AuInO2 [R-3m]
functional: SevenNet-0 (machine-learned potential)
shear modulus (Hill average): 19.89 GPa
Young's modulus (Hill average): 56.19 GPa
elastic constant C11: 137.1 GPa
elastic constant C12: 72.48 GPa
elastic constant C13: 85.73 GPa
elastic constant C33: 240.5 GPa

α-VIr [Cmmm]
functional: HSE06
volume: 13 Å³ per atom
expt.: volume 13.67 Å³/atom (diffraction)

intermetallic Mg₃ZnIn₂ [P4/mmm]
functional: rMS-RPBEl
density of states within about 0.2 eV of the Fermi level: 0.397 states/eV per atom

MgRuGa [Pmmm], +1.6% biaxial strain in the (100) plane
functional: HSE06
density of states within about 0.2 eV of the Fermi level: 0.389 states/eV per atom
mean Fermi velocity: 6.493 10⁵ m/s
energy relative to the unstrained cell: 5.001 meV/atom
mean in-plane stress, positive in tension: 2.643 GPa

copper fluoride CuF₂ [Cmce]
functional: vdW-DF2
net magnetic moment: 0.3 μB per atom

intermetallic Sc₅Ir [C2/m]
functional: PBEsol
elastic Debye temperature: 316.2 K

calcium tin antimonide CaSn₂Sb [P4/mmm]
functional: SOGGA
lowest optical phonon at the zone centre (negative if imaginary): 66.36 cm⁻¹

face-centered cubic Pt, biaxially strained by -0.5% in the (110) plane
functional: r²SCAN
density of states within about 0.2 eV of the Fermi level: 1.732 states/eV per atom
mean Fermi velocity: 4.397 10⁵ m/s
Drude plasma energy (mean over directions): 8.881 eV
resistivity times mean free path, ρλ (mean over directions): 3.642 10⁻¹⁶ Ω m²
energy relative to the unstrained cell: 0.511 meV/atom
mean in-plane stress, positive in tension: -1.161 GPa
expt.: unstrained Pt (fcc, Fm-3m): plasma energy 5.15 eV (optical)

rubidium lithium gallium sulfide RbLiGa₂S₄ [I4̄]
functional: r²SCAN
formation energy: -1.1 eV per atom

TaZnSi2 [P4/mmm]
functional: PET-OMAD-S (machine-learned potential)
formation energy: 0.0 eV per atom

ScY2P [R-3m]
functional: MACE-MPA-0 (machine-learned potential)
shear modulus (Hill average): 22.37 GPa
Young's modulus (Hill average): 58.45 GPa
elastic constant C11: 92.08 GPa
elastic constant C12: 31.94 GPa
elastic constant C13: 25.91 GPa
elastic constant C33: 100.7 GPa

bismuth niobium oxide BiNbO₄ [Cmc2₁]
functional: SevenNet-l3i5 (machine-learned potential)
remark: without LO-TO splitting
highest zone-center phonon frequency: 862 cm⁻¹
expt.: BiNbO4 (Pnna): highest zone-centre phonon 894 cm⁻¹ (powder, Raman scattering at room temperature)

intermetallic Sc₂ZnAl [P4/mmm], biaxially strained by +1% in the (110) plane
functional: r²SCAN
lowest optical phonon at the zone centre (negative if imaginary): 148.7 cm⁻¹

Te [P3₁21], -1% strain applied along the [0001] axis
functional: HSE06
lattice constant a: 4.704 Å
lattice constant c: 5.747 Å
density: 5.772 g/cm³
mean distance to the nearest neighbour: 2.789 Å
shortest distance from Te to its first shell of neighbours: 2.789 Å
longest distance from Te to its first shell of neighbours: 2.789 Å
expt.: unstrained Te (hexagonal-rhombohedral, P3121): density 6.24 g/cm³ (293 K); unstrained Te (trigonal, P3121): a = 4.46, c = 5.95 Å

intermetallic CaScAg₂Pb₂ [P3̄m1]
functional: PBEsol
density of states within about 0.2 eV of the Fermi level: 0.529 states/eV per atom
shear modulus (Hill average): 23.34 GPa
Young's modulus (Hill average): 61.15 GPa
elastic constant C11: 114.0 GPa
elastic constant C12: 54.62 GPa
elastic constant C13: 32.14 GPa

cadmium gallium oxide Cd₂Ga₂O₅ [R3m]
functional: PBEsol
lowest optical phonon at the zone centre (negative if imaginary): 36.74 cm⁻¹

In2ScAlAs4 [R3m]
functional: HSE06
calculated band gap: 1.4 eV

high-temperature hexagonal BaAl₂O₄, +3% strain applied along the [0001] axis
functional: PBEsol
remark: without LO-TO splitting
highest zone-center phonon frequency: 894 cm⁻¹

sodium actinium lutetium telluride Na₂AcLuTe₄ [P2/m]
functional: r²SCAN
hole mass (harmonic mean over directions): 0.429 m_e

indium gallium telluride InGaTe₂ [P4/mmm]
functional: r²SCAN
volume: 28 Å³ per atom

lead silver selenide PbAg₂Se₂ [I4/mmm]
functional: PBEsol
elastic constant C44: 14.01 GPa
median energy of the optical transitions: 1.867 eV
Poisson's ratio (Hill average): 0.360
longitudinal speed of sound in a polycrystal: 3.325 km/s
transverse speed of sound in a polycrystal: 1.555 km/s
elastic Debye temperature: 185.4 K

Ga₃AlPBi₃ [Amm2]
functional: LDA
lowest optical phonon at the zone centre (negative if imaginary): 28.76 cm⁻¹

intermetallic Co₂PdSn₄ [R3̄m]
functional: r²SCAN
lowest optical phonon at the zone centre (negative if imaginary): 91.38 cm⁻¹

CaMg2Sb2 [P-3m1], +0.5% uniaxial strain along [11-20]
functional: PET-OMat-S (machine-learned potential)
volume: 29 Å³ per atom
expt.: unstrained CaMg2Sb2 (P-3m1): volume 28.51 Å³/atom (diffraction)